compound & space group & system & experiment & theory & remark & result \\
\hline
Ag3P11 & No. 8 & - & - & DFT (r2SCAN) & - & orientationally averaged static dielectric constant ε(0) 11.0; mean polar phonon frequency 20 meV; mean energy of the phonon modes ⟨Eph⟩ 32 meV \\
ordered Hg0.5Cd0.5Te & No. 122 & hole carriers & - & r2SCAN + spin-orbit coupling & The undoped crystal's own electrons and holes change the coefficient by 10 μV/K or more up to 10¹⁸ per cm³ at 300 K, up to 10¹⁹ at 600 K and up to 10¹⁹ at 900 K, and the second set's often at heavier doping and lower temperature too. Those values, of which some even have their sign reversed, hang on the gap, and on giving electrons and holes the same relaxation time. r2SCAN usually makes a gap too narrow. HSE06 gives these bands a gap of 0.48 eV & thermopower S with 1e+18 carriers/cm³ at 600 K -61 uV/K; thermopower S with 1e+19 carriers/cm³ at 600 K 257 uV/K; thermopower S with 1e+20 carriers/cm³ at 600 K 164 uV/K; thermopower S with 1e+21 carriers/cm³ at 600 K 58 uV/K \\
ordered HfSe0.5S1.5 & No. 164 & - & - & HSE06 + spin-orbit coupling & - & thermoelectric power of the undoped crystal at 900 K with density-of-states scattering -273 uV/K \\
CdCu2GeSe3S & No. 8 & - & - & DFT (r2SCAN) & - & CBM shift per unit temperature at room temperature excluding lattice expansion -0.06 meV/K; CBM ZPR (fixed lattice) -15 meV; electron–phonon renormalisation of the conduction band minimum at room temperature with fixed lattice parameters -27 meV \\
CoHfF6 & R-3 & at 300 K & - & r2SCAN+U & - & upper cut-off frequency enclosing 50% of the integrated spectral thermal conductivity κ(ω) 57 1/cm; upper cut-off frequency enclosing 90% of the integrated spectral thermal conductivity κ(ω) 181 1/cm \\
Te4O9 & No. 148 & hole carriers & - & HSE06 + spin-orbit coupling & - & thermopower S with 1e+18 carriers/cm³ at 600 K 761 uV/K; thermopower S with 1e+19 carriers/cm³ at 600 K 563 uV/K; thermopower S with 1e+20 carriers/cm³ at 600 K 365 uV/K; thermopower S with 1e+21 carriers/cm³ at 600 K 170 uV/K \\
Li2CdGeO4 & Pmn21 & - & - & DFT (r2SCAN) & - & na 1.845; refractive index for light polarized along the b axis 1.770; nc 1.826 \\
Sn2CdBeAs4 & No. 121 & - & - & r2SCAN+rVV10 & - & one-dimensional rms displacement of Be atoms at 298 K 0.105 Å; one-dimensional rms displacement of Cd atoms at 298 K 0.117 Å; one-dimensional rms displacement of Sn atoms at 298 K 0.096 Å; one-dimensional rms displacement of As atoms at 298 K 0.095 Å \\
Mg2MoO4 & P4122 & - & - & r2SCAN+U & - & magnetization M 0.00 μB per atom \\
HoSr2SbO6 & No. 14 & at 600 K & - & DFT (r2SCAN) & - & upper cut-off frequency enclosing 50% of the integrated spectral thermal conductivity κ(ω) 59 1/cm; upper cut-off frequency enclosing 90% of the integrated spectral thermal conductivity κ(ω) 201 1/cm \\
Mg2CdTeSe2 & Cmc21 & at 300 K & - & r2SCAN+rVV10 & - & upper cut-off frequency enclosing 50% of the integrated spectral thermal conductivity κ(ω) 28 1/cm; upper cut-off frequency enclosing 90% of the integrated spectral thermal conductivity κ(ω) 91 1/cm \\
monoclinic TaCeO4 & - & - & - & r2SCAN+U and HSE06 & - & frequency ω of the strongest infrared-active mode 300 1/cm; IR intensity of the most intense mode 909 km/mol; summed IR intensity ΣI_IR 8569 km/mol; max. polar LO freq. 844 1/cm \\
ZnSb2O4 & No. 135 & at 300 K & - & DFT (r2SCAN) & - & median free path of the heat carriers 7.9 nm; median group speed of heat-conducting phonon modes 1.9 km s⁻¹; median heat-carrier lifetime 5.0 ps \\
half-Heusler RhThSb & - & - & - & HSE06 + spin-orbit coupling & - & undoped electrical conductivity over relaxation time at 600 K 0.00016 ×10¹⁸ per Ω m s; undoped electrical conductivity over relaxation time at 900 K 0.014 ×10¹⁸ per Ω m s \\
Ru2CaO6 & No. 62 & at 600 K & - & DFT (r2SCAN) & - & frequency at which the normalised accumulated lattice thermal conductivity for 100 nm crystallites reaches 50% 89 1/cm; frequency at which the normalised accumulated lattice thermal conductivity for 100 nm crystallites reaches 90% 295 1/cm \\
CsTe2O6 & No. 166 & - & volume = 15.55 Å³/atom (298 K, diffraction) & DFT (r2SCAN) & - & mean atomic volume 15.8 Å^3/atom \\
Pd5Fe & No. 65 & - & - & DFT (r2SCAN) & - & one-dimensional rms displacement of Fe atoms at 0 K 0.045 Å; one-dimensional rms displacement of Pd atoms at 0 K 0.036 Å \\
Pt2S3 & No. 166 & conduction electrons & - & r2SCAN + spin-orbit coupling & The undoped crystal's own electrons and holes change the coefficient by 10 μV/K or more up to 10²¹ per cm³ at 300 K, up to 10²¹ at 600 K and up to 10²¹ at 900 K, and the second set's often at heavier doping and lower temperature too. Those values, of which some even have their sign reversed, hang on the overlap, and on giving electrons and holes the same relaxation time. r2SCAN can close a real gap. HSE06 gives these bands no gap & thermopower S with 1e+18 carriers/cm³ at 600 K 18 uV/K; thermopower S with 1e+19 carriers/cm³ at 600 K 18 uV/K; thermopower S with 1e+20 carriers/cm³ at 600 K 18 uV/K; thermopower S with 1e+21 carriers/cm³ at 600 K 20 uV/K \\
Zn2CaF6 & No. 162 & - & - & DFT (r2SCAN) & - & average vibrational frequency of the calcium atoms 224 1/cm; average vibrational frequency of the zinc atoms 192 1/cm; average vibrational frequency of the fluorine atoms 277 1/cm \\
beta-AlCaF5 & - & - & - & DFT (r2SCAN) & - & one-dimensional rms displacement of Ca atoms at 0 K 0.047 Å; one-dimensional rms displacement of Al atoms at 0 K 0.045 Å; one-dimensional rms displacement of F atoms at 0 K 0.065 Å \\
Cd2ZnSe2S & Cmc21 & holes & - & r2SCAN + spin-orbit coupling & - & peak relaxation-time-normalized power factor at room temperature 5.7 ×10¹⁰ W/(m K² s); peak relaxation-time-normalized power factor at 600 K 20 ×10¹⁰ W/(m K² s); peak relaxation-time-normalized power factor at 900 K 35 ×10¹⁰ W/(m K² s) \\
HfBaGe2O7 & No. 5 & - & - & hybrid DFT (HSE06) & - & optical dielectric constant 3.31; refractive index 1.82; birefringence Δn 0.053; sub-gap reflectivity R 0.085; electronic dipole polarizability 16.4 Å³ per formula unit \\
BiLaO4 & No. 14 & - & - & DFT (r2SCAN) & - & mean on-site force constant Φii of La 178 N/m; mean on-site force constant Φii of Bi 422 N/m; mean on-site force constant Φii of O 155 N/m \\
Pd5CaSi2 & No. 71 & - & - & DFT (r2SCAN) & - & plasma energy ħω_p along a 3.3 eV; plasma frequency along the b axis 6.0 eV; plasma energy along the c axis 3.4 eV \\